Compound & Space group & Case & Functional & Remark & Result & measured \\
\hline
Mg2S4Se3Zn5 & R3m & - & r2SCAN & - & conduction-band effective mass 0.19 m0 & - \\
V2Re7 & P-3m1 & - & TM & - & volume per atom 14.3 Å³/atom & - \\
C18H10Cl2O2S2 & P-1 & at 2 GPa & r2SCAN+D4 & - & volume per atom 9.9 Å³/atom & C18H10Cl2O2S2 (P-1) at ambient pressure: volume = 11.20 Å³/atom (130 K, diffraction) \\
β-N3U2 & - & - & LDA & - & volume per atom 12.9 Å³/atom & volume = 13.82 Å³/atom (diffraction) \\
Cs2InCl5 & P4/mmm & -1% uniaxial strain along [100] & PBEsol & - & strain energy 0.215 meV/atom; stress along the uniaxial loading direction (positive for tension) -0.201 GPa & - \\
Pb3S2Te3Zn2 & Imm2 & - & PBE0 & - & calculated Eg^dir 1.632 eV & - \\
RhW & Pmma & - & HSE06 & - & calculated band gap 0.00 eV & RhW (phase not stated): band gap = 0 eV (a metal, no gap) \\
AgHfZr & I4mm & - & HSE06 & doubtful: it includes the strain energy of another functional's geometry & ΔEf -0.10 eV/atom & - \\
Ba2OTe & P4/nmm & -3% biaxial strain in the (001) plane & optB86b-vdW & - & volume per atom 30.0 Å³/atom & unstrained Ba2OTe (P4/nmm): volume = 31.49 Å³/atom (200 K, diffraction) \\
Ba4Hf3S10 & I4/mmm & - & MS-PBEl & - & calculated Eg^dir 1.260 eV & - \\
PtRuTa2 & Cmmm & +1.6% uniaxial strain along [001] & PBEsol & - & calculated band gap 0.00 eV & - \\
Ag2As2BaCa & P-3m1 & - & r2SCAN & - & unit cell dimension a 4.547 angstrom; lattice constant c 8.338 angstrom; density 6.038 g/cm^3; mean distance to the closest neighbouring atom 2.857 angstrom & - \\